First-principles data

| Formula | Space group | System | Method | Remark | Result | measured |
|---|---|---|---|---|---|---|
| RuSi2 | #225 | - | SevenNet-0 (machine-learned potential) | - | volume per atom 15.3 Å^3/atom | - |
| Zn4Ta2O9 | #165 | +2% biaxial strain in the (10-10) plane | SevenNet-l3i5+D3(BJ) (machine-learned potential) | - | volume per atom 11.4 Å^3/atom | - |
| Hf2ZrMoN4 | #156 | +2% biaxial strain in the (0001) plane, other dimensions held | r2SCAN+rVV10 | - | electronic density of states near the Fermi level (within about 0.2 eV) 0.351 states/eV per atom | - |
| CdSiSb2 | #123 | - | GGA-PBEsol | doubtful | Fermi-surface average of vF 9.329 10⁵ m/s | - |
| MgCdZn2O4 | Pmm2 | -2% biaxial strain in the (100) plane | r²SCAN | - | electron effective mass m* 0.22 m₀ | - |
| hexagonal Na3Sb | #194 | +2% uniaxial strain along [1-100] | GGA-PBEsol | - | mean strain normal to the load axis -0.404 % | - |
| MnReS4 | #10 | - | RPBE | - | electronic density of states near the Fermi level (within about 0.2 eV) 0.345 states/eV per atom; degree of spin polarisation around EF -15.68 %; largest single-site spin moment (m_max) 0.923 Bohr magnetons | - |
| PbCdS2 | #8 | - | r2SCAN+rVV10 | doubtful: it includes the strain energy of another functional's geometry | ΔHf -0.58 eV atom⁻¹ | - |
| ScInO3 | #148 | +1% biaxial strain in the (0001) plane, other dimensions held | GGA-PBEsol | - | energy relative to the unstrained structure 2.797 meV atom⁻¹; mean in-plane stress σ∥ (positive = tensile) 3.786 GPa | - |
| LiCd | #221 | - | PET-OMat-S (machine-learned potential) | - | volume per atom 18.4 Å^3/atom | - |
| BaSnO3 | #74 | -0.8% uniaxial strain along [001] | HSE06@PBE | - | calculated minimum vertical band gap 2.601 eV | unstrained BaSnO3 (cubic perovskite, Pm-3m): smallest direct gap = 3.1 eV (single crystal, optical transmission) |
| AuAg2CuIn12 | Pmm2 | +0.8% biaxial strain in the (100) plane | r²SCAN | - | electronic density of states near the Fermi level (within about 0.4 eV) 0.331 states/eV per atom; mean in-plane stress σ∥ (positive = tensile) 0.565 GPa | - |
| PbSiCSn | #25 | on the lattice of GeSiCSn | RPBE | - | electronic density of states near the Fermi level (within about 0.2 eV) 0.230 states/eV per atom; Fermi-surface average of vF 9.747 10⁵ m/s | - |
| Mn3Co3Sn2 | #115 | - | GGA-PBEsol | - | cell length a 3.725 Å; unit-cell parameter c 7.692 Å; calculated density 9.011 g cm⁻³; nearest-neighbor distance averaged over all atoms 2.634 Å; shortest Sn–neighbor distance in the first coordination shell 2.634 Å; maximum distance from Sn to its first-shell neighbors 2.711 Å | - |
| B2 LiAg | - | - | GGA-PBEsol | - | ΔHf -0.19 eV atom⁻¹ | - |
| BaSrOSe | #123 | - | MACE-MPA-0+D3(BJ) (machine-learned potential) | - | softest optical mode frequency at q = 0 (negative if unstable) -142.2 1/cm | - |
| ScTi4TaGa8 | #12 | -3% uniaxial strain along [001], other dimensions held | GGA-PBE | - | electronic density of states near the Fermi level (within about 0.4 eV) 0.657 states/eV per atom; energy relative to the unstrained structure 10.10 meV atom⁻¹; stress along the uniaxial loading direction (positive for tension) -6.323 GPa | - |
| B4N3P | #187 | - | SevenNet-l3i5+D3(BJ) (machine-learned potential) | doubtful: it relaxed to a cell whose proportions differ from the given one's by over 8% | volume per atom 9.3 Å^3/atom | - |
| La2NP | R-3m | - | GGA-PBE | doubtful | electronic density of states near the Fermi level (within about 0.2 eV) 0.105 states/eV per atom | - |
| MnSb2F12 | - | two-dimensional structure, +0.75% uniaxial strain in its plane, at right angles to a shortest lattice vector | r²SCAN | - | EA 5.64 eV | - |
| ordered W0.5Mo0.5N | #156 | - | PET-OMAD-S (machine-learned potential) | - | ΔHf -0.52 eV atom⁻¹ | - |
| Cu4In3Sn | #25 | -1.2% uniaxial strain along [001] | GGA-PBE | - | volume per atom 18.2 Å^3/atom | - |
| SnSiO4 | P21 | - | SevenNet-0 (machine-learned potential) | without LO-TO splitting | maximum zone-center phonon frequency (no LO-TO splitting) 1110 1/cm | - |
| H2Mg2SiO5 | #44 | +2% biaxial strain in the (001) plane | GGA-PBEsol | - | volume per atom 11.8 Å^3/atom | - |